Calculated properties

Compound	Space group	expt.	Theory	Average volume per atom [Å³ per atom]
MgZn7O8	Cm	-	DFT-r2SCAN	11.8
Sr3SbBO3	P63/mmc	-	DFT-r2SCAN	21.1
OSnTi$_{3}$	No. 63	-	r²SCAN+rVV10	14.7
AlCoSc$_{4}$	No. 216	-	revTPSS	19.6
GePd$_{4}$	No. 114	-	DFT-r2SCAN	15.4
NTi$_{6}$	No. 162	-	DFT-r2SCAN	15.4
Au$_{2}$CsIn$_{2}$	No. 12	-	DFT-r2SCAN	30.0
Li8Mg	I4/mmm	-	DFT-r2SCAN	20.8
W2Sb2O9	Pbcn	-	r²SCANh	13.8
CrN$_{2}$Zn	No. 33	-	DFT-r2SCAN	11.2
Ge$_{4}$S$_{3}$Se	No. 2	-	r²SCAN+rVV10	21.8
Co$_{3}$Ga$_{9}$Gd$_{2}$	No. 63	-	DFT-r2SCAN	15.6
AlBi2Se4Br	C2/m	-	r²SCAN+rVV10	26.1
Gd$_{3}$O$_{24}$Y$_{13}$	No. 1	-	DFT-r2SCAN	15.1
MoO$_{2}$	No. 62	MoO2 (P21/c): volume = 10.96 Å³/atom (diffraction)	DFT-HSE06	10.7
CaRbSb	No. 129	-	DFT-r2SCAN	41.1